Compound	Symmetry	Case	Method	Remark	Result	observed
monoclinic SnMg3SrN4	Cm	-	r2SCAN	-	V/N 14.1 Å^3/atom	-
tetragonal InCuSiSe4	I-4	-	PBEsol	-	elastic stiffness constant C13 33.25 GPa; elastic stiffness constant C33 53.44 GPa; elastic stiffness constant C44 30.20 GPa; isotropic Poisson ratio (VRH) 0.280; polycrystalline longitudinal elastic wave velocity v_l 3.561 km/s; aggregate shear-wave velocity V_S 1.970 km/s	-
rhombohedral AlMnO3	R-3	-	r2SCAN	not the ground state; without LO-TO splitting	highest Γ-point phonon frequency 674 1/cm	-
Zn6S2TeSe3	P1	-	r2SCAN	-	theoretical density 5.052 g/cm^3; mean nearest-neighbour distance 2.392 Å; a-axis lattice constant 6.905 Å; b 6.913 Å; lattice parameter c 6.917 Å; average bond length from Se to its 4 closest atoms 2.461 Å	-
double perovskite InKCs2F6	-	-	PBEsol	without LO-TO splitting	highest Γ-point phonon frequency 491 1/cm	-
TaNbRu6	P4/mmm	-	HSE06	-	lowest ω_opt(Γ) (< 0 if imaginary) 107.1 1/cm	-
monoclinic AuAgPd2	P2/m	-	HISS	-	lowest ω_opt(Γ) (< 0 if imaginary) 77.01 1/cm	-
theta-Al2O3	C2/m	at 3 GPa	PBEsol	without LO-TO splitting	highest Γ-point phonon frequency 832 1/cm	Al2O3 (corundum, R-3c) at ambient pressure: highest zone-centre phonon = 751 cm⁻¹ (ceramic, Raman backscattering)